DFT results

rock-salt TaC (space group Fm-3m) | r2SCAN | G: 232 GPa | elastic modulus: 567 GPa | Poisson's ratio: 0.22 | density ρ: 14.4 g/cm^3 | bulk modulus (K): 341 GPa | A^U: 0.28; vs observed: shear modulus = 220 GPa (B1, 300 K), Young's modulus = 560 GPa, Poisson's ratio = 0.24 (experiment of Brown et al. 1966), density = 14.3 g/cm³ (298 K), bulk modulus = 283 GPa (rock salt, single crystal, from measured single-crystal elastic constants)
VCu2S4 (space group P-42m) | r2SCAN+rVV10 | G: 12.6 GPa | elastic modulus: 33.1 GPa | Poisson's ratio: 0.31 | density ρ: 3.56 g/cm^3 | bulk modulus (K): 23.1 GPa | A^U: 8.7
Cs2Ni(SO4)2·6H2O (space group P21/c) | r2SCAN+U | G: 9.9 GPa | elastic modulus: 26.5 GPa | Poisson's ratio: 0.34 | density ρ: 2.90 g/cm^3 | bulk modulus (K): 28.0 GPa | A^U: 0.99
BaSi6 (space group Im-3m) | r2SCAN | G: 14.8 GPa | elastic modulus: 41.8 GPa | Poisson's ratio: 0.41 | density ρ: 3.31 g/cm^3 | bulk modulus (K): 77.1 GPa | A^U: 6.6
SrPt2O6 (space group P-31m) | r2SCAN | G: 39.1 GPa | elastic modulus: 104 GPa | Poisson's ratio: 0.33 | density ρ: 7.49 g/cm^3 | bulk modulus (K): 90.8 GPa | A^U: 0.85
In3IrLa8 (space group P63mc) | r2SCAN | G: 17.8 GPa | elastic modulus: 46.6 GPa | Poisson's ratio: 0.31 | density ρ: 7.11 g/cm^3 | bulk modulus (K): 38.9 GPa | A^U: 0.51
Fe4SrBaO8 (space group P-31m) | r2SCAN+U | G: 34.8 GPa | elastic modulus: 93.0 GPa | Poisson's ratio: 0.34 | density ρ: 4.59 g/cm^3 | bulk modulus (K): 94.3 GPa | A^U: 0.25
Ta3SiTe6 (space group Pnma) | r2SCAN+rVV10 | G: 26.8 GPa | elastic modulus: 65.9 GPa | Poisson's ratio: 0.23 | density ρ: 8.52 g/cm^3 | bulk modulus (K): 33.6 GPa | A^U: 3.6
Pb2SeO4F2 (space group C2/c) | r2SCAN | G: 17.6 GPa | elastic modulus: 48.4 GPa | Poisson's ratio: 0.37 | density ρ: 7.24 g/cm^3 | bulk modulus (K): 64.2 GPa | A^U: 2.0
AgMnV2O7 (space group C2) | r2SCAN+U | G: 30.1 GPa | elastic modulus: 80.8 GPa | Poisson's ratio: 0.34 | density ρ: 4.37 g/cm^3 | bulk modulus (K): 75.4 GPa | A^U: 1.6
VLi2F5 (space group C2/c) | r2SCAN+U | G: 29.9 GPa | elastic modulus: 76.9 GPa | Poisson's ratio: 0.29 | density ρ: 3.18 g/cm^3 | bulk modulus (K): 58.1 GPa | A^U: 0.50
Al4RhCo3 (space group P4/mmm) | r2SCAN | G: 127 GPa | elastic modulus: 311 GPa | Poisson's ratio: 0.23 | density ρ: 6.79 g/cm^3 | bulk modulus (K): 191 GPa | A^U: 0.21
MnAl2Se2S2 (space group C2) | r2SCAN | G: 22.9 GPa | elastic modulus: 58.1 GPa | Poisson's ratio: 0.27 | density ρ: 3.35 g/cm^3 | bulk modulus (K): 42.2 GPa | A^U: 1.1
Cr2VSe4 (space group C2/m) | r2SCAN | G: 46.3 GPa | elastic modulus: 113 GPa | Poisson's ratio: 0.22 | density ρ: 5.70 g/cm^3 | bulk modulus (K): 66.7 GPa | A^U: 0.22
CaSr2F6 (space group Immm) | r2SCAN | G: 36.8 GPa | elastic modulus: 95.6 GPa | Poisson's ratio: 0.30 | density ρ: 3.99 g/cm^3 | bulk modulus (K): 78.7 GPa | A^U: 0.14
Ba2CaOsO6 (space group Fm-3m) | r2SCAN | G: 61.4 GPa | elastic modulus: 158 GPa | Poisson's ratio: 0.29 | density ρ: 6.82 g/cm^3 | bulk modulus (K): 125 GPa | A^U: 0.08
spinel Fe2NiS4 | r2SCAN | G: 57.1 GPa | elastic modulus: 146 GPa | Poisson's ratio: 0.28 | density ρ: 4.75 g/cm^3 | bulk modulus (K): 108 GPa | A^U: 0.02
LaAgF4 (space group P4/mmm) | r2SCAN | G: 23.9 GPa | elastic modulus: 64.7 GPa | Poisson's ratio: 0.35 | density ρ: 5.61 g/cm^3 | bulk modulus (K): 71.9 GPa | A^U: 1.0
Rb2Sn(OH)6 (space group R-3) | r2SCAN | G: 13.3 GPa | elastic modulus: 35.1 GPa | Poisson's ratio: 0.32 | density ρ: 3.81 g/cm^3 | bulk modulus (K): 31.8 GPa | A^U: 1.8
popovite (Cu5O10As2) | r2SCAN | G: 43.4 GPa | elastic modulus: 113 GPa | Poisson's ratio: 0.30 | density ρ: 5.32 g/cm^3 | bulk modulus (K): 74.6 GPa | A^U: 1.9
Ga4Rh2Mn (space group P4/mmm) | r2SCAN | G: 41.8 GPa | elastic modulus: 114 GPa | Poisson's ratio: 0.37 | density ρ: 8.57 g/cm^3 | bulk modulus (K): 143 GPa | A^U: 5.0
MnMgBi2O6 (space group P21/c) | r2SCAN+U | G: 71.2 GPa | elastic modulus: 178 GPa | Poisson's ratio: 0.25 | density ρ: 8.44 g/cm^3 | bulk modulus (K): 104 GPa | A^U: 0.96
HfLaF7 (space group P21) | r2SCAN | G: 23.2 GPa | elastic modulus: 59.0 GPa | Poisson's ratio: 0.27 | density ρ: 4.81 g/cm^3 | bulk modulus (K): 40.4 GPa | A^U: 4.0
Cr4GaC2P (space group P-6m2) | r2SCAN | G: 86.3 GPa | elastic modulus: 215 GPa | Poisson's ratio: 0.24 | density ρ: 6.01 g/cm^3 | bulk modulus (K): 139 GPa | A^U: 0.40